## GdZrPt6 (P63/mmc)
PBE+U results
formation energy per atom: -0.96 eV per atom

## TaWC2 (R-3m), -1.5% biaxial strain in the (10-10) plane
DFT-PBEsol results
density of states N(E) averaged over approximately E_F ± 0.2 eV: 0.360 states/eV per atom
avg. Fermi velocity v_F: 7.664 10⁵ m/s
E_strain: 10.43 meV atom⁻¹
average in-plane normal stress (+ tensile, − compressive): -10.81 GPa

## Cu2O (Pn-3m), +1.5% uniaxial strain along [111]
rigid-ion Morse (force field) results
remark: without LO-TO splitting
ω_max(Γ): 704 cm^-1
measured: unstrained Cu2O (cuprite, Pn-3m): highest zone-centre phonon = 605 cm⁻¹ (single crystal, infrared reflectance with Kramers-Kronig transformation)

## zinc(II) oxide (Cmc21)
DFT-PBE results
density: 5.443 g/cm^3
mean nearest-neighbour distance: 2.003 Å
unit cell dimension a: 3.288 Å
mean distance between the zinc site and the 4 closest atoms: 2.005 Å
measured: ZnO (hexagonal (6mm), P63mc): density = 5.68 g/cm³ (single crystal)